Calculated properties

Te2Se (space group P63mc), +2% uniaxial strain along [1-100]
functional: rVV10
remark: without LO-TO splitting
top optical phonon: 176 cm⁻¹

W3Rh (space group Fm-3m, cubic)
functional: LDA
remark: without LO-TO splitting
top optical phonon: 177 cm⁻¹

SrLaAu2P2 (space group P-3m1, trigonal)
functional: PBEsol
remark: without LO-TO splitting
top optical phonon: 261 cm⁻¹

HfZr2 (space group P6/mmm, hexagonal)
functional: PET-OMat-S (machine-learned potential)
remark: without LO-TO splitting
top optical phonon: 120 cm⁻¹

WRu2Pt (space group P4/mmm, tetragonal)
functional: BEEF-vdW
remark: without LO-TO splitting
top optical phonon: 204 cm⁻¹

Ba2AgCu (space group R3m, rhombohedral)
functional: HISS
remark: without LO-TO splitting
top optical phonon: 123 cm⁻¹

SrPt3Ga2 (space group P6/mmm)
functional: HSEsol+SOC
remark: without LO-TO splitting
top optical phonon: 253 cm⁻¹

Si2Se3 (space group R-3m)
functional: rVV10
remark: without LO-TO splitting
top optical phonon: 373 cm⁻¹

Cs3OI (space group Pm-3m, cubic), lattice parameters set to Rb3OI values
functional: N12
remark: without LO-TO splitting
top optical phonon: 117 cm⁻¹

yttrium niobate (space group P2/c, monoclinic), at 5 GPa
functional: PBEsol
remark: without LO-TO splitting
top optical phonon: 806 cm⁻¹
measured: YNbO4 (M fergusonite (monoclinic), C2/c) at ambient pressure: highest zone-centre phonon = 815 cm⁻¹ (powder, Raman-active modes only, Raman spectroscopy)

chlorine (space group P21/c, monoclinic), at 3 GPa
functional: r2SCAN+D3(BJ)
remark: without LO-TO splitting
top optical phonon: 472 cm⁻¹
measured: Cl (Cmce) at ambient pressure: highest zone-centre phonon = 539 cm⁻¹ (Raman spectroscopy)

NaAlSe2 (space group C2/c, monoclinic), -0.8% isotropic strain within the (001) plane
functional: HISS
remark: without LO-TO splitting
top optical phonon: 437 cm⁻¹